At the LDA level, Ga1 In5 N6 [No. 8] (+0.8% axial strain in the [001] direction) shows a lattice constant a of 12.61 Å, a lattice constant b of 3.425 Å, a lattice constant c of 8.239 Å, a density of 7.035 g/cm³, a mean distance to the nearest neighbour of 2.065 Å and a shortest distance from N to its first shell of neighbours of 1.954 Å.
At the GGA-PBEsol level, BiRuFe2O6 [R3] shows a lattice constant a of 5.293 Å, a lattice constant c of 14.02 Å, a density of 7.580 g/cm³ and a mean distance to the nearest neighbour of 1.989 Å.
According to GGA-PBEsol, Be1 Cd1 Cl1 N1 [No. 156] (external pressure of 5 GPa) has a lattice constant a of 3.507 Å, a lattice constant c of 5.926 Å, a density of 4.494 g/cm³ and a mean distance to the nearest neighbour of 1.851 Å.
At the GGA-PBEsol level, La1 Lu1 O3 [No. 167] (external pressure of 16 GPa) shows a lattice constant a of 5.818 Å, a lattice constant c of 13.53 Å, a density of 9.093 g/cm³, a mean distance to the nearest neighbour of 2.151 Å, a shortest distance from La to its first shell of neighbours of 2.268 Å and a longest distance from La to its first shell of neighbours of 2.268 Å.
At the GGA-PBE level, hexagonal CsMgCl3 (biaxially strained by -2.4% in the (0001) plane) shows a lattice constant a of 7.268 Å, a lattice constant c of 6.284 Å, a density of 3.045 g/cm³, a mean distance to the nearest neighbour of 2.739 Å, a shortest distance from Cs to its first shell of neighbours of 3.637 Å and a longest distance from Cs to its first shell of neighbours of 3.855 Å. Measurements on unstrained CsMgCl3 (P63/mmc) find a = 7.26, c = 6.18 Å (single crystal, single-crystal X-ray diffraction). Measurements on unstrained CsMgCl3 (hexagonal, CsNiCl3 type, P63/mmc) find a density of 3.07 g/cm³ (single crystal, directly measured density).
At the GGA-PBE level, Hf1 Mg4 O8 Si1 [No. 12] shows a lattice constant a of 10.44 Å, a lattice constant b of 5.971 Å, a lattice constant c of 6.022 Å, a density of 4.675 g/cm³, a mean distance to the nearest neighbour of 1.913 Å and a β of the conventional cell of 125.2 °.
According to r2SCAN+D3(BJ), I2 Te1 [No. 136] has a lattice constant a of 8.487 Å, a lattice constant c of 4.095 Å, a density of 4.294 g/cm³ and a mean distance to the nearest neighbour of 2.986 Å.
At the r²SCAN level, ordered NbAs0.5P0.5 [No. 9] shows a lattice constant a of 9.610 Å, a lattice constant b of 9.610 Å, a lattice constant c of 6.276 Å, a density of 7.235 g/cm³, a mean distance to the nearest neighbour of 2.557 Å and a β of the conventional cell of 112.5 °.
At the PBE+D3(BJ) level, HfZrSnSe6 [P3m1] shows a lattice constant a of 3.764 Å, a lattice constant c of 18.21 Å, a density of 6.407 g/cm³ and a mean distance to the nearest neighbour of 2.692 Å.
According to rVV10, Bi1 Ge1 S7 Sb3 [No. 156] has a lattice constant a of 3.983 Å, a lattice constant c of 21.67 Å, a density of 4.861 g/cm³, a mean distance to the nearest neighbour of 2.751 Å, a shortest distance from Sb to its first shell of neighbours of 2.705 Å and a longest distance from Sb to its first shell of neighbours of 2.958 Å.
At the GGA-PBE level, Co2 Ni1 Si2 V1 [No. 26] (biaxially strained by +1.6% in the (001) plane) shows a lattice constant a of 3.645 Å, a lattice constant b of 6.878 Å, a lattice constant c of 5.723 Å, a density of 6.565 g/cm³, a mean distance to the nearest neighbour of 2.318 Å and a shortest distance from Co to its first shell of neighbours of 2.229 Å.
At the GGA-PBE level, Ruddlesden–Popper Li2SrNb2O7 [No. 63] (biaxially strained by -0.75% in the (001) plane) shows a lattice constant a of 18.10 Å, a lattice constant b of 5.591 Å, a lattice constant c of 5.650 Å, a density of 4.638 g/cm³, a mean distance to the nearest neighbour of 2.012 Å and a shortest distance from O to its first shell of neighbours of 1.867 Å. Experimentally, Li2SrNb2O7 (Cmcm) has a = 18.007, b = 5.598, c = 5.592 Å (diffraction, on the paper's own axes).
According to r²SCAN, Ba3TaTi2O9 [P4/mmm] (at 3 GPa) has a lattice constant a of 4.014 Å, a lattice constant c of 12.08 Å, a density of 7.105 g/cm³, a mean distance to the nearest neighbour of 2.146 Å, a shortest distance from Ta to its first shell of neighbours of 1.987 Å and a longest distance from Ta to its first shell of neighbours of 2.007 Å.
At the GGA-PBEsol level, Sr3Zr3In2N2 [P-4m2] (+2.4% biaxial strain in the (001) plane) shows a lattice constant a of 4.889 Å, a lattice constant c of 9.439 Å, a density of 5.845 g/cm³, a mean distance to the nearest neighbour of 2.539 Å, a shortest distance from In to its first shell of neighbours of 3.235 Å and a longest distance from In to its first shell of neighbours of 3.569 Å.
At the GGA-PBE level, As1 Ni1 Pd1 [No. 189] (+3.6% axial strain in the [11-20] direction) shows a lattice constant a of 6.244 Å, a lattice constant c of 3.722 Å, a density of 9.304 g/cm³, a mean distance to the nearest neighbour of 2.445 Å, a shortest distance from Pd to its first shell of neighbours of 2.543 Å and a longest distance from Pd to its first shell of neighbours of 3.384 Å. As measured, unstrained As1 Ni1 Pd1 (majakite) has a density of 10.42 g/cm³ (X-ray density).
According to GGA-PBE, ordered Hf0.25Zr0.75O2 [No. 121] has a lattice constant a of 5.115 Å, a lattice constant c of 10.56 Å, a density of 6.976 g/cm³ and a mean distance to the nearest neighbour of 2.075 Å.
At the GGA-PBE level, Zn2SnGeN4 [Pc] (+1.5% uniaxial strain along [001]) shows a lattice constant a of 5.386 Å, a lattice constant b of 6.636 Å, a lattice constant c of 5.785 Å, a density of 6.074 g/cm³, a mean distance to the nearest neighbour of 1.972 Å and a shortest distance from N to its first shell of neighbours of 1.883 Å.
At the PBE+D3(BJ) level, Bi1 Sb1 Se1 Te2 [No. 160] shows a lattice constant a of 4.243 Å, a lattice constant c of 29.55 Å, a density of 7.192 g/cm³ and a mean distance to the nearest neighbour of 3.018 Å.
According to GGA-PBE, Hf1 N2 W1 [No. 187] has a lattice constant a of 2.966 Å, a lattice constant c of 5.753 Å, a density of 14.79 g/cm³, a mean distance to the nearest neighbour of 2.195 Å, a shortest distance from N to its first shell of neighbours of 2.152 Å and a longest distance from N to its first shell of neighbours of 2.608 Å.
According to PBE+D3(BJ), α-SnO [No. 129] has a lattice constant a of 3.837 Å, a lattice constant c of 4.758 Å, a density of 6.387 g/cm³, a mean distance to the nearest neighbour of 2.241 Å, a shortest distance from O to its first shell of neighbours of 2.241 Å and a longest distance from O to its first shell of neighbours of 2.241 Å. As measured, it has a = 3.8, c = 4.84 Å (tetragonal) and a density of 6.4 g/cm³ (tetragonal, PbO (red) type, X-ray).
According to GGA-PBE, chalcopyrite MgSiP2 (biaxially strained by +3% in the (001) plane) has a lattice constant a of 5.919 Å, a lattice constant c of 9.766 Å, a density of 2.220 g/cm³, a mean distance to the nearest neighbour of 2.351 Å, a shortest distance from Si to its first shell of neighbours of 2.270 Å and a longest distance from Si to its first shell of neighbours of 2.270 Å. Experiment gives unstrained MgSiP2 (I-42d) a = 5.721 Å. Experiment gives unstrained MgSiP2 (chalcopyrite, I-42d) a density of 2.296 g/cm³ (X-ray).
According to PBE+U, Al5 Ba3 Gd2 Sn1 [No. 187] has a lattice constant a of 5.906 Å and a lattice constant c of 10.73 Å.
At the GGA-PBEsol level, N5 Nb3 V2 [No. 139] (biaxially strained by -1.5% in the (001) plane) shows a lattice constant a of 2.982 Å, a lattice constant c of 21.58 Å, a density of 7.799 g/cm³, a mean distance to the nearest neighbour of 2.092 Å, a shortest distance from Nb to its first shell of neighbours of 2.108 Å and a longest distance from Nb to its first shell of neighbours of 2.275 Å.
At the GGA-PBEsol level, Ge2 Se3 Sn1 [No. 164] shows a lattice constant a of 4.019 Å, a lattice constant c of 9.886 Å, a density of 6.015 g/cm³, a mean distance to the nearest neighbour of 2.823 Å, a shortest distance from Sn to its first shell of neighbours of 2.946 Å and a longest distance from Sn to its first shell of neighbours of 2.946 Å.
According to r²SCAN, As2 In3 P1 [No. 119] has a lattice constant a of 4.271 Å, a lattice constant c of 18.12 Å, a density of 5.278 g/cm³ and a mean distance to the nearest neighbour of 2.606 Å.
According to PBE+D3(BJ), Se3 W1 [No. 130] (biaxially strained by -1% in the (001) plane) has a lattice constant a of 6.140 Å, a lattice constant c of 11.79 Å, a density of 6.289 g/cm³, a mean distance to the nearest neighbour of 2.349 Å, a shortest distance from W to its first shell of neighbours of 2.251 Å and a longest distance from W to its first shell of neighbours of 2.447 Å.
According to rev-vdW-DF2, PbGe2SnTe5 [P3m1] (at 1 GPa) has a lattice constant a of 4.237 Å, a density of 6.970 g/cm³, a mean distance to the nearest neighbour of 2.946 Å, a shortest distance from Te to its first shell of neighbours of 2.869 Å, a longest distance from Te to its first shell of neighbours of 3.120 Å and a change in volume of -2.662 %.
At the GGA-PBE level, monoclinic ZrMo2O8 [No. 15] (biaxially strained by -3% in the (010) plane) shows a lattice constant a of 11.09 Å, a lattice constant b of 8.516 Å, a lattice constant c of 7.330 Å, a density of 4.670 g/cm³, a mean distance to the nearest neighbour of 1.831 Å and a shortest distance from O to its first shell of neighbours of 1.676 Å. In the lab, ZrMo2O8 (C2/c) shows a = 11.433, b = 7.935, c = 7.46 Å (single crystal, single-crystal diffraction, on the paper's own axes). In the lab, unstrained ZrMo2O8 (monoclinic, C2/c) shows a density of 4.771 g/cm³ (powder, X-ray density, X-ray diffraction).
According to GGA-PBEsol, Au1 Pd2 [No. 63] (external pressure of 2 GPa) has a lattice constant a of 3.920 Å, a lattice constant b of 11.82 Å, a lattice constant c of 3.927 Å, a density of 14.95 g/cm³, a mean distance to the nearest neighbour of 2.766 Å and a shortest distance from Au to its first shell of neighbours of 2.763 Å.
According to GGA-PBEsol, Si4 Ta1 Ti3 [No. 47] (+3% axial strain in the [100] direction) has a lattice constant a of 3.661 Å, a lattice constant b of 4.282 Å, a lattice constant c of 7.457 Å, a density of 6.207 g/cm³, a mean distance to the nearest neighbour of 2.605 Å and a shortest distance from Si to its first shell of neighbours of 2.587 Å.
At the GGA-PBEsol level, Cr3 O8 Sn1 [No. 12] (external pressure of 6 GPa) shows a lattice constant a of 8.782 Å, a lattice constant b of 5.944 Å, a lattice constant c of 4.489 Å, a density of 5.706 g/cm³, a mean distance to the nearest neighbour of 1.885 Å and a shortest distance from Sn to its first shell of neighbours of 2.010 Å.
At the GGA-PBEsol level, Co1 Cu2 S4 Sn1 [No. 42] (+2% axial strain in the [010] direction) shows a lattice constant a of 7.536 Å, a lattice constant b of 7.720 Å, a lattice constant c of 10.35 Å, a density of 4.778 g/cm³, a mean distance to the nearest neighbour of 2.258 Å and a shortest distance from Co to its first shell of neighbours of 2.211 Å. When unstrained Co1 Cu2 S4 Sn1 (tetragonal, I-42m) is measured, the density is 4.577 g/cm³ (calculated from lattice parameters, X-ray).